First-principles data

ferroelectric lithium niobate (R3c, no. 161), substitutional lanthanum on the niobium site, 1 in 8 by M05-2X → theoretical widest gap near the Fermi level 5.534 eV, theoretical gap between filled and empty levels 5.534 eV, net spin moment of the cell 2 μB, largest spin moment on one atom 0.621 μB [observed: undoped LiNbO3 (trigonal, R3c): band gap 4.2 eV (single crystal)]
CdHgSe4Zn2 (Pmm2, no. 25), substitutional indium on the mercury site, 1 in 4 by DFT (r2SCAN) → theoretical widest gap near the Fermi level 0.784 eV, theoretical gap between filled and empty levels 0.000 eV
zircon scandium vanadate, substitutional tantalum on the vanadium site, 1 in 6 by hybrid DFT (HSE06) → theoretical widest gap near the Fermi level 4.292 eV, theoretical gap between filled and empty levels 4.292 eV [observed: undoped ScVO4 (I41/amd): optical gap 3.49 eV (77 K, lowest band of the luminescence excitation spectrum)]
AuKPRb (Amm2, no. 38), substitutional silicon on the phosphorus site (4-fold site), 1 in 8 by hybrid DFT (HSE06) → theoretical widest gap near the Fermi level 0.720 eV, theoretical gap between filled and empty levels 0.720 eV, net spin moment of the cell 1 μB, largest spin moment on one atom 0.201 μB